- ordered In0.5Ga0.5Se0.5Te0.5 [R3m], bromine substituting for selenium, biaxially strained by -2.4% in the ordered crystal's own (0001) plane, 1 out of 7: PBE+D3(BJ) a 3.962 Å, c-axis lattice parameter 25.34 Å, average distance from the dopant site to its 3 nearest neighbors 2.825 Å, volumetric strain based on volume per atom 0.016 %
- VMoS2Te2 [P-6m2]: PBE+D3(BJ) a 3.310 Å, c-axis lattice parameter 12.44 Å
- AlAs: GGA-PBE a 5.733 Å, calculated density 3.592 g/cm^3, average nearest-neighbor distance 2.482 Å, average nearest-neighbor distance around Al (CN = 4) 2.482 Å [observed: a = 5.661 Å (powder, Debye-Scherrer X-ray diffraction), density = 3.76 g/cm³ (zincblende)]
- ordered Al0.75In0.25P0.25As0.75 [Pm], lead substituting for aluminum (next to 4 As), 1 in every 12 substituted: GGA-PBEsol a 6.713 Å, cell length b 4.065 Å, c-axis lattice parameter 7.023 Å, average distance from the dopant site to its 4 nearest neighbors 2.740 Å, volumetric strain based on volume per atom 2.455 %
- Al2Ga2N2AsP [P2], carbon substituting for phosphorus, 1 in every 4 substituted: r²SCAN a 5.000 Å, cell length b 4.898 Å, c-axis lattice parameter 4.924 Å, average distance from the dopant site to its 4 nearest neighbors 1.975 Å, volumetric strain based on volume per atom -3.272 %
- Al4GaYN6 [Cm]: GGA-PBE a 17.07 Å, cell length b 3.245 Å, c-axis lattice parameter 5.177 Å
- B2 MnNi [Pm-3m], platinum substituting for nickel, 6.25% Pt-doped: GGA-PBEsol a 2.884 Å, average distance from the dopant site to its 8 nearest neighbors 2.562 Å, volumetric strain based on volume per atom 1.494 %
- Hf2CSn MAX phase [P63/mmc], Al substituting for Sn, 1 in 8: r²SCAN a 3.318 Å, c-axis lattice parameter 14.39 Å, average distance from the dopant site to its 12 nearest neighbors 3.175 Å, volumetric strain based on volume per atom -0.704 %
- ordered W0.25Mo0.75Te2 [Pmm2]: rev-vdW-DF2 a 3.535 Å, cell length b 14.07 Å, c-axis lattice parameter 6.124 Å
- WZ GaAs, carbon substituting for arsenic, 25% C-doped: GGA-PBE a 3.807 Å, c-axis lattice parameter 6.644 Å, average distance from the dopant site to its 4 nearest neighbors 2.179 Å, volumetric strain based on volume per atom -13.08 %
- ordered GaTe0.5Se0.5 [Cm]: r2SCAN+D3(BJ) a 17.04 Å, cell length b 3.934 Å, c-axis lattice parameter 10.21 Å, calculated density 5.225 g/cm^3, average nearest-neighbor distance 2.484 Å, lattice angle β of the conventional cell 105.4 degrees
- SnGeSi4 [Cm], phosphorus substituting for silicon (site 3 of 8), 1 in every 24 substituted: r²SCAN a 11.06 Å, cell length b 4.019 Å, c-axis lattice parameter 13.20 Å, average distance from the dopant site to its 4 nearest neighbors 2.421 Å, volumetric strain based on volume per atom -0.237 %
- HfN [P63/mmc], F substituting for N, under -3% of biaxial strain in the (0001) plane, 1 in 18: GGA-PBE a 3.056 Å, c-axis lattice parameter 5.585 Å, average distance from the dopant site to its 6 nearest neighbors 2.348 Å, volumetric strain based on volume per atom 0.906 %
- ReNbSi [P-62m], hafnium substituting for niobium, 11.1% Hf-doped: GGA-PBEsol a 6.827 Å, c-axis lattice parameter 3.298 Å, average distance from the dopant site to its 11 nearest neighbors 2.808 Å, volumetric strain based on volume per atom 0.605 %
- Al3SbAs2 [Imm2], selenium substituting for antimony, 1 in every 5 substituted: GGA-PBEsol a 4.106 Å, cell length b 12.37 Å, c-axis lattice parameter 5.787 Å, average distance from the dopant site to its 4 nearest neighbors 2.572 Å, volumetric strain based on volume per atom -1.612 %
- ordered Si0.5Ge0.5C, two-dimensional (2D) nanosheet: GGA-PBE a 3.178 Å, average nearest-neighbor distance 1.811 Å, thickness between the outermost atoms 0.000 Å, average nearest-neighbor distance around Si (CN = 3) 1.800 Å, average nearest-neighbor distance around Ge (CN = 3) 1.871 Å
- ordered Sn0.25Ge0.25Si0.5O2 [Cmmm]: GGA-PBEsol a 6.146 Å, cell length b 6.301 Å, c-axis lattice parameter 5.753 Å
- cubic Cu5Lu: r²SCAN a 6.904 Å [observed: a = 6.97 Å (powder)]
- NbHfTe4 [P-6m2]: rev-vdW-DF2 a 3.778 Å, c-axis lattice parameter 13.86 Å
- InAs, iron substituting for indium, 1 in every 16 substituted: GGA-PBEsol a 6.046 Å, average distance from the dopant site to its 4 nearest neighbors 2.376 Å, volumetric strain based on volume per atom -2.049 %
- ordered Hf0.5Zr0.5 [P-6m2]: GGA-PBEsol a 3.169 Å, c-axis lattice parameter 5.069 Å, calculated density 10.16 g/cm^3, average nearest-neighbor distance 3.126 Å, minimum interatomic distance 3.126 Å
- β-Si3N4, sulfur substituting for nitrogen (site 1 of 2), 1 in every 16 substituted: GGA-PBE a 7.785 Å, c-axis lattice parameter 2.965 Å, average distance from the dopant site to its 3 nearest neighbors 2.158 Å, volumetric strain based on volume per atom 4.716 %
- Li3Sb [Pm-3m]: LDA a 4.093 Å, calculated density 3.454 g/cm^3, average nearest-neighbor distance 2.894 Å, minimum interatomic distance 2.894 Å [observed: Li3Sb (phase not stated): density = 3.2 g/cm³ (290 K)]
- cubic TiSrO3, nitrogen substituting for oxygen, 1 in every 24 substituted: GGA-PBEsol a 3.898 Å, average distance from the dopant site to its 2 nearest neighbors 1.953 Å, volumetric strain based on volume per atom 0.528 %
- hexagonal La2O3, +1% biaxial strain in the (0001) plane: GGA-PBE a 3.977 Å, c-axis lattice parameter 6.108 Å [observed: unstrained La2O3 (hexagonal, P-3m1): a = 3.938, c = 6.142 Å]
- Ga3TeSe2, two-dimensional (2D) nanosheet: GGA-PBE a 3.934 Å, cell length b 10.35 Å, average nearest-neighbor distance 2.517 Å, thickness between the outermost atoms 5.242 Å, average nearest-neighbor distance around Se (CN = 3) 2.517 Å
- PbSiGe2 [P3m1]: GGA-PBEsol a 4.163 Å, c-axis lattice parameter 13.86 Å
- Al2YLaO6 [R32]: GGA-PBEsol a 5.309 Å, c-axis lattice parameter 12.85 Å
- simple cubic Ge [Pm-3m]: GGA-PBE a 2.710 Å, calculated density 6.062 g/cm^3, average nearest-neighbor distance 2.710 Å, minimum interatomic distance 2.710 Å [observed: Ge (Fd-3m): density = 5.323 g/cm³ (at STP)]
- MnZn4Se5 [Cm]: r²SCAN a 6.987 Å, cell length b 4.034 Å, c-axis lattice parameter 16.70 Å
- NiCo2Rh [Pmm2], ruthenium substituting for cobalt (next to 6 Co, 2 Ni and 4 Rh), 25% Ru-doped: GGA-PBE a 2.622 Å, cell length b 4.142 Å, c-axis lattice parameter 4.530 Å, average distance from the dopant site to its 12 nearest neighbors 2.590 Å, volumetric strain based on volume per atom 3.435 %
- MgCdZn2O4 [Amm2]: GGA-PBE a 3.355 Å, cell length b 7.994 Å, c-axis lattice parameter 8.369 Å, calculated density 4.905 g/cm^3, average nearest-neighbor distance 2.015 Å, minimum interatomic distance 1.994 Å